Calculated properties

Experimentally, PuSi (Pnma) has a volume of 21.85 Å³/atom (diffraction). PuSi [Pnma] was studied in MACE-MPA-0 (machine-learned potential), where its volume equals 21.9 Å³ per atom.

In experiments on Bi2S3 (Pnma), the smallest direct gap is 1.7 eV (electrodeposited film). Within r2SCAN, bismuth trisulfide (Bi2S3) [No. 11] is found to have a calculated smallest direct gap of 1.565 eV.

Within SevenNet-l3i5 (machine-learned potential), Cd3Mg2Cu2As4 [No. 164] is found to have an energy of formation of -0.15 eV per atom.

Mn3Co4Pt [No. 115] (strained +4.5% in shear between [100] and [001]) was studied in PBEsol (remark: doubtful: a reported test of magnetic order or of stability may not show what is said of it), where its net moment equals 0.25 μB per atom.

Within PBEsol, NaBiCl6 [No. 166] (remark: doubtful) is found to have a hole mass (harmonic mean over directions) of 1.625 m_e.

Within HISS, 2H-NbS2 [P63/mmc] (started as trigonal prismatic (2H)) (remark: doubtful: it includes the strain energy of another functional's geometry) is found to have an energy relative to the P63/mmc structure of -18.98 meV/atom.

Within r2SCAN, MoCo4Pt [No. 216] (remark: doubtful) is found to have a volume of 12.3 Å³ per atom.

TaTiN [No. 129] was studied in PET-OMat-S (machine-learned potential), where its volume equals 12.9 Å³ per atom.

Experiment gives C6H21BN3P (Cc) a volume of 8.66 Å³/atom (158 K, diffraction). C6H21BN3P [Cc] was studied in optPBE-vdW, where its volume equals 8.5 Å³ per atom.

SnGeSeTe [R3m] was studied in PET-MAD-S 1.6 (machine-learned potential), where its energy relative to the R-3m order with 25% unlike pairs equals -25.65 meV/atom.

Within PBEsol, Rb2HgF6 [No. 225] (uniaxial [001] strain of +0.8%) is found to have a calculated band gap of 0.00 eV.

Ti6W5Co [Immm] was studied in PBEsol, where its energy of formation equals -0.01 eV per atom.

Within rSCAN, ε-niobium mononitride (at 1.5 GPa, starting from the P63/mmc structure) is found to have a density of states within about 0.2 eV of the Fermi level of 0.556 states/eV per atom.

Within r²SCAN+rVV10, CuP2MoSe6 [No. 15] is found to have a net moment of 0.30 μB per atom.

Within PBEsol, LaScAl2O6 [P-3m1] is found to have a calculated band gap of 3.54 eV.

MgZn2SeTe2 [No. 156] was studied in r2SCAN, where its hole mass (harmonic mean over directions) equals 0.322 m_e.

RuWO5 [No. 38] (+1.5% (100) biaxial strain, out-of-plane dimension fixed) was studied in PET-OMat-S (machine-learned potential), where its energy relative to the unstrained cell equals 8.274 meV/atom and its mean in-plane stress, positive in tension equals 6.225 GPa.

Ti2CrCoPt2Al2 [No. 47] (uniaxial [100] strain of -0.75%) was studied in PBEsol, where its volume equals 13.5 Å³ per atom.

Within r²SCAN+rVV10, Ta3Ni4 [No. 139] is found to have a calculated band gap of 0.00 eV.

Within evGW0@PBEsol, caesium hexafluorosilicate (Cs2SiF6) [No. 225] ((111) biaxial strain, ε = +1%) is found to have a calculated band gap of 11.42 eV.

Within r²SCAN+D3(BJ), KrF3 [No. 14] (1 GPa) is found to have a lattice constant a of 5.977 Å, a lattice constant b of 7.011 Å, a lattice constant c of 5.861 Å, a density of 3.809 g/cm³, a mean distance to the nearest neighbour of 1.879 Å and a shortest distance from F to its first shell of neighbours of 1.866 Å.

CaTiP2O8 [No. 12] was studied in MACE-MPA-0 (machine-learned potential), where its volume equals 12.8 Å³ per atom.

GdAgOSe [No. 129] was studied in r2SCAN (remark: without LO-TO splitting), where its top optical phonon equals 480 cm⁻¹.

Within BEEF-vdW, Mn3CoPtNi5 [No. 6] (remark: doubtful: it includes the strain energy of another functional's geometry) is found to have an energy of formation of -0.02 eV per atom.